Computed values

HfAs (Fm-3m, no. 225); a learned potential, on a structure that the potential relaxed and DFT didn't; equilibrium volume V_0 from ML force field relaxation only (no DFT relaxation) 19.52 Å3/atom; formation energy from a machine-learning potential on its own relaxed structure without DFT relaxation -1.103 eV/atom; ML-potential decomposition energy (negative if stable, structure relaxed by the potential and not by DFT) 81 meV per atom
NaCa4Rh3H12 (Im-3m, no. 229); a learned potential, on a structure that the potential relaxed and DFT didn't; equilibrium volume V_0 from ML force field relaxation only (no DFT relaxation) 10.04 Å3/atom; formation energy from a machine-learning potential on its own relaxed structure without DFT relaxation -0.491 eV/atom; ML-potential decomposition energy (negative if stable, structure relaxed by the potential and not by DFT) 74 meV per atom
SrPdGe2 (Cmcm, no. 63); a learned potential, on a structure that the potential relaxed and DFT didn't; equilibrium volume V_0 from ML force field relaxation only (no DFT relaxation) 21.24 Å3/atom; formation energy from a machine-learning potential on its own relaxed structure without DFT relaxation -0.666 eV/atom; ML-potential decomposition energy (negative if stable, structure relaxed by the potential and not by DFT) 16 meV per atom
SrSb2C2O8 (Aea2, no. 41); a learned potential, on a structure that the potential relaxed and DFT didn't; equilibrium volume V_0 from ML force field relaxation only (no DFT relaxation) 12.90 Å3/atom; formation energy from a machine-learning potential on its own relaxed structure without DFT relaxation -1.890 eV/atom; ML-potential decomposition energy (negative if stable, structure relaxed by the potential and not by DFT) 11 meV per atom
MoGa2Al (I4/mmm, no. 139); a learned potential, on a structure that the potential relaxed and DFT didn't; equilibrium volume V_0 from ML force field relaxation only (no DFT relaxation) 14.83 Å3/atom; formation energy from a machine-learning potential on its own relaxed structure without DFT relaxation -0.157 eV/atom; ML-potential decomposition energy (negative if stable, structure relaxed by the potential and not by DFT) 87 meV per atom
LiSrPt2P (P4/nmm, no. 129); a learned potential, on a structure that the potential relaxed and DFT didn't; equilibrium volume V_0 from ML force field relaxation only (no DFT relaxation) 18.46 Å3/atom; formation energy from a machine-learning potential on its own relaxed structure without DFT relaxation -0.672 eV/atom; ML-potential decomposition energy (negative if stable, structure relaxed by the potential and not by DFT) 220 meV per atom
KAu2Bi4 (I4/mmm, no. 139); a learned potential, on a structure that the potential relaxed and DFT didn't; equilibrium volume V_0 from ML force field relaxation only (no DFT relaxation) 37.02 Å3/atom; formation energy from a machine-learning potential on its own relaxed structure without DFT relaxation 0.107 eV/atom; ML-potential decomposition energy (negative if stable, structure relaxed by the potential and not by DFT) 259 meV per atom
Li2Si4O9 (R-3, no. 148); a learned potential, on a structure that the potential relaxed and DFT didn't; equilibrium volume V_0 from ML force field relaxation only (no DFT relaxation) 13.72 Å3/atom; formation energy from a machine-learning potential on its own relaxed structure without DFT relaxation -3.025 eV/atom; ML-potential decomposition energy (negative if stable, structure relaxed by the potential and not by DFT) 40 meV per atom
TcRuAl2 (P4/nmm, no. 129); a learned potential, on a structure that the potential relaxed and DFT didn't; equilibrium volume V_0 from ML force field relaxation only (no DFT relaxation) 13.63 Å3/atom; formation energy from a machine-learning potential on its own relaxed structure without DFT relaxation -0.580 eV/atom; ML-potential decomposition energy (negative if stable, structure relaxed by the potential and not by DFT) 17 meV per atom
IrAlSi (F-43m); a learned potential, on a structure that the potential relaxed and DFT didn't; equilibrium volume V_0 from ML force field relaxation only (no DFT relaxation) 15.72 Å3/atom; formation energy from a machine-learning potential on its own relaxed structure without DFT relaxation -0.594 eV/atom; ML-potential decomposition energy (negative if stable, structure relaxed by the potential and not by DFT) 96 meV per atom
SrLaPt2 (Pmma); a learned potential, on a structure that the potential relaxed and DFT didn't; equilibrium volume V_0 from ML force field relaxation only (no DFT relaxation) 25.02 Å3/atom; formation energy from a machine-learning potential on its own relaxed structure without DFT relaxation -0.917 eV/atom; ML-potential decomposition energy (negative if stable, structure relaxed by the potential and not by DFT) 27 meV per atom
BaLaPt2 (Amm2, no. 38); a learned potential, on a structure that the potential relaxed and DFT didn't; equilibrium volume V_0 from ML force field relaxation only (no DFT relaxation) 26.53 Å3/atom; formation energy from a machine-learning potential on its own relaxed structure without DFT relaxation -0.844 eV/atom; ML-potential decomposition energy (negative if stable, structure relaxed by the potential and not by DFT) 76 meV per atom
YRh3Si2 (Imma); a learned potential, on a structure that the potential relaxed and DFT didn't; equilibrium volume V_0 from ML force field relaxation only (no DFT relaxation) 15.48 Å3/atom; formation energy from a machine-learning potential on its own relaxed structure without DFT relaxation -1.091 eV/atom; ML-potential decomposition energy (negative if stable, structure relaxed by the potential and not by DFT) -35 meV per atom
TmIr3Al2 (P63/mmc); a learned potential, on a structure that the potential relaxed and DFT didn't; equilibrium volume V_0 from ML force field relaxation only (no DFT relaxation) 15.89 Å3/atom; formation energy from a machine-learning potential on its own relaxed structure without DFT relaxation -0.827 eV/atom; ML-potential decomposition energy (negative if stable, structure relaxed by the potential and not by DFT) 154 meV per atom
ZnPd2TiO4 (P2/m); a learned potential, on a structure that the potential relaxed and DFT didn't; equilibrium volume V_0 from ML force field relaxation only (no DFT relaxation) 11.58 Å3/atom; formation energy from a machine-learning potential on its own relaxed structure without DFT relaxation -1.706 eV/atom; ML-potential decomposition energy (negative if stable, structure relaxed by the potential and not by DFT) 125 meV per atom
Na5AuBi4 (P4/mmm); a learned potential, on a structure that the potential relaxed and DFT didn't; equilibrium volume V_0 from ML force field relaxation only (no DFT relaxation) 26.34 Å3/atom; formation energy from a machine-learning potential on its own relaxed structure without DFT relaxation -0.324 eV/atom; ML-potential decomposition energy (negative if stable, structure relaxed by the potential and not by DFT) 52 meV per atom
Rb6Lu5ScF24 (Amm2, no. 38); a learned potential, on a structure that the potential relaxed and DFT didn't; equilibrium volume V_0 from ML force field relaxation only (no DFT relaxation) 19.37 Å3/atom; formation energy from a machine-learning potential on its own relaxed structure without DFT relaxation -3.925 eV/atom; ML-potential decomposition energy (negative if stable, structure relaxed by the potential and not by DFT) 48 meV per atom
MoBeGe (Cmcm, no. 63); a learned potential, on a structure that the potential relaxed and DFT didn't; equilibrium volume V_0 from ML force field relaxation only (no DFT relaxation) 13.27 Å3/atom; formation energy from a machine-learning potential on its own relaxed structure without DFT relaxation 0.109 eV/atom; ML-potential decomposition energy (negative if stable, structure relaxed by the potential and not by DFT) 351 meV per atom
Hf5O7F6 (Pmma, no. 51); a learned potential, on a structure that the potential relaxed and DFT didn't; equilibrium volume V_0 from ML force field relaxation only (no DFT relaxation) 13.52 Å3/atom; formation energy from a machine-learning potential on its own relaxed structure without DFT relaxation -3.911 eV/atom; ML-potential decomposition energy (negative if stable, structure relaxed by the potential and not by DFT) 55 meV per atom
Nb4N3 (P-3m1, no. 164); a learned potential, on a structure that the potential relaxed and DFT didn't; equilibrium volume V_0 from ML force field relaxation only (no DFT relaxation) 11.72 Å3/atom; formation energy from a machine-learning potential on its own relaxed structure without DFT relaxation -1.050 eV/atom; ML-potential decomposition energy (negative if stable, structure relaxed by the potential and not by DFT) 117 meV per atom
Ba4CdGe (P21/m); a learned potential, on a structure that the potential relaxed and DFT didn't; equilibrium volume V_0 from ML force field relaxation only (no DFT relaxation) 40.44 Å3/atom; formation energy from a machine-learning potential on its own relaxed structure without DFT relaxation -0.367 eV/atom; ML-potential decomposition energy (negative if stable, structure relaxed by the potential and not by DFT) 39 meV per atom
Na3TeO3F3 (P21, no. 4); a learned potential, on a structure that the potential relaxed and DFT didn't; equilibrium volume V_0 from ML force field relaxation only (no DFT relaxation) 12.90 Å3/atom; formation energy from a machine-learning potential on its own relaxed structure without DFT relaxation -2.118 eV/atom; ML-potential decomposition energy (negative if stable, structure relaxed by the potential and not by DFT) 68 meV per atom
Ta3O7F (Cmmm, no. 65); a learned potential, on a structure that the potential relaxed and DFT didn't; equilibrium volume V_0 from ML force field relaxation only (no DFT relaxation) 12.05 Å3/atom; formation energy from a machine-learning potential on its own relaxed structure without DFT relaxation -3.082 eV/atom; ML-potential decomposition energy (negative if stable, structure relaxed by the potential and not by DFT) 62 meV per atom
Pb3CO5 (P21/c, no. 14); a learned potential, on a structure that the potential relaxed and DFT didn't; equilibrium volume V_0 from ML force field relaxation only (no DFT relaxation) 19.36 Å3/atom; formation energy from a machine-learning potential on its own relaxed structure without DFT relaxation -1.289 eV/atom; ML-potential decomposition energy (negative if stable, structure relaxed by the potential and not by DFT) 48 meV per atom [observed: Pb3CO5 (Pnma): volume = 16.12 Å³/atom (diffraction); Pb3CO5 (Pnma): formation enthalpy = -1.32 eV/atom (298 K)]